At the DFT-HSE06 level, an InSc2YN4(100) slab (space group I4/mmm, No. 139) (11.6 Å slab) shows a calculated band gap of 2.02 eV.

At the PBE0@PBE level, K3P (space group P63/mmc) shows a calculated band gap of 1.69 eV.

At the DFT (LDA) level, WMoS4 (space group C2/m) shows a calculated band gap of 0.74 eV. In the lab, WMoS4 (alloy, P63/mmc) shows a band gap of 1.4 eV (photoluminescence at ambient conditions).

According to DFT-PBE, AuK5Sb2 (space group R-3m, No. 166) has a calculated band gap of 0.85 eV.

According to HSE06@PBE, the (010) surface of LiInSe2 (space group Pna21) (12.6 Å film) has a calculated band gap of 2.72 eV. Experimentally, bulk LiInSe2 (Pna21) has a band gap of 2.85 eV.

At the HSE06@PBE level, a two-dimensional (2D) nanosheet of Sn3HfSe8 (space group P-3m1, No. 164) (thickness of 2 layers) shows a calculated band gap of 0.81 eV.

According to HSE03, Sn3CaSe4 (space group Pm-3m, No. 221) has a calculated band gap of 0.00 eV.

According to HSE06@PBE, an Al3As2Sb(11-20) slab (space group P3m1, No. 156) (4.1 Å slab) has a calculated band gap of 2.40 eV.

According to DFT-PBEsol, the (010) surface of CaMgF4 (space group Cmmm) (7.1 Å film) has a calculated band gap of 5.97 eV.

At the LDA (VWN) level, beta-cobalt monoaluminide shows a calculated band gap of 0.00 eV. In the lab, CoAl (Pm-3m) shows a band gap of 0 eV (metallic, no gap).

At the DFT-r2SCAN level, a MoW2N3(10-10) slab (space group P-62m, No. 189) (12.9 Å slab) shows a calculated band gap of 0.00 eV.

At the HSE06@PBE level, Al2GaInO6 (space group Cm, No. 8) shows a calculated band gap of 4.23 eV.

According to DFT-HSE06, a two-dimensional (2D) nanosheet of indium(II) telluride (space group P63/mmc, No. 194) (thickness of 2 layers) has a calculated band gap of 1.55 eV. When InTe (P63/mmc) is measured, the band gap is 1.8 eV (film, 2 layers, scanning tunnelling spectroscopy).

According to DFT (LDA), villiaumite (sodium fluoride) has a calculated band gap of 5.74 eV. Measurements on it find a band gap of 11.6 eV (NaCl structure).

According to HSEsol, the (110) surface of zinc-blende CuCl (space group F-43m) (5.8 Å film) (remark: doubtful: the cells may differ in a second way, such as a distortion that only some of them made, so their differences needn't come from the stated change) has a calculated band gap of 3.01 eV. When bulk CuCl (sphalerite, F-43m) is measured, the band gap is 3.4 eV (4.2 K, direct).

At the HSEsol level, an ordered Mg0.5Cd0.5S(11-20) slab (space group R3m, No. 160) (6.1 Å slab) shows a calculated band gap of 3.38 eV.

According to GLLB-SC, an ordered CdS0.5Se0.5(11-20) slab (space group P3m1, No. 156) (6.4 Å slab) has a calculated band gap of 3.37 eV.

At the DFT-r2SCAN level, SnGeSi2O8 (space group P1, No. 1) shows a calculated band gap of 3.60 eV.

According to DFT-PBEsol, AlRu (space group R-3m) has a calculated band gap of 0.00 eV. Experimentally, AlRu (Pm-3m) has a band gap of 0 eV (metallic, no gap).

According to HSE06@PBE, Mg3SSe2 (space group I-4m2, No. 119) has a calculated band gap of 3.74 eV.

At the DFT-PBE level, an ordered Ba0.5Sr0.5(010) slab (space group Cmmm, No. 65) (10.1 Å slab) shows a calculated band gap of 0.00 eV.

According to HSEsol, wurtzite indium(III) arsenide has a calculated band gap of 0.34 eV. In experiments on InAs (wurtzite, P63mc), the band gap is 0.48 eV (nanostructure, 10 K, polarized photocurrent spectroscopy).

At the HSE06+D3(BJ) level, a two-dimensional (2D) nanosheet of CdI2-type magnesium diiodide (space group P-3m1, No. 164) (thickness of 2 layers) shows a calculated band gap of 4.55 eV.

According to PBE+D3(BJ), AlGa5P2NAs3 (space group Pm, No. 6) has a calculated band gap of 0.00 eV.